Hf2IrGe in #11 was studied in r2SCAN, where its crystallographic density Dx equals 13.77 g/cm3, its energy above the lowest-energy combination of other phases equals 24 meV atom⁻¹, its crystal binding energy relative to isolated atoms equals 6.81 eV per atom and its total DOS at the Fermi energy equals 0.66 per eV per atom. nitrate of potash phase II was studied in r2SCAN, where its bulk modulus B0 equals 20 GPa. Measurements on TiO2 (Pbcn) find a band gap of 3.18 eV (powder, nanostructure, valence-loss EELS and UV-VIS diffuse reflectance). TiO2-II in Pbcn was studied in r2SCANh, where its calculated Eg equals 3.9 eV. ordered Hf0.5Zr2.5N2 in #12 was studied in Meep, on r2SCAN, where its ER of the wire-grid polarizer (WGP) at 365 nm equals 21.7 dB and its wire-grid polarizer transmittance at 365 nm equals 64 %. AgCrO4 in #2 was studied in r2SCAN+U, where its largest atom-resolved magnetic moment equals 0.38 μB, its magnetization equals 0.00 T and its min(E_non-FM) − EFM equals -32 meV per magnetic atom. cubic Laves phase HfW2 was studied in r2SCAN, where its net spin moment equals 0.0 Bohr magnetons per atom. Ba2BiSb2 in #71 (gap: HSE06, wavelength: 365, period: 100, width: 30, height: 300) was studied in Meep, on r2SCAN+rVV10, where its ER of the wire-grid polarizer (WGP) at 365 nm equals 54.4 dB and its wire-grid polarizer transmittance at 365 nm equals 47 %. As measured, SrSb2O6 (P-31m) has a volume of 14.35 Å³/atom (294 K, diffraction). Within HSE06, rosiaite-type strontium metaantimonate is found to have a mean atomic volume of 15 Å³ per atom.